DFT results

We ran PBEsol on TaZn3 intermetallic (No. 221) and found that its K_0 is 148 GPa.

When HfTi2CN2 (No. 164) is calculated with PBEsol, the density of states within about 0.2 eV of the Fermi energy is 0.330 states/eV per atom, the orientationally averaged unscreened plasma frequency is 6.027 eV, the bare in-plane plasma frequency ω_p,ab is 6.486 eV, the intraband plasma frequency ω_p (E ∥ c) is 4.982 eV, the orientation-averaged ρλ product is 9.350 10⁻¹⁶ Ω m² and the basal-plane ρλ is 8.170 10⁻¹⁶ Ω m².

When CrMoO6 (P4mm) is calculated with PBEsol, the density ρ is 3.769 g/cm^3, the average nearest-neighbour interatomic distance is 1.710 Å, the lattice parameter a is 5.062 Å and the ⟨d⟩ from the Cr site to its 5 NNs is 1.739 Å.

When SiGe (Cm) is calculated with Tersoff (force field) (remark: without LO-TO splitting), the top zone-centre optical mode is 511 cm^-1. In the lab, Si0.5Ge0.5 (diamond-type random alloy, Fd-3m) shows a highest zone-centre phonon of 490 cm⁻¹ (film, 300 K, Raman scattering).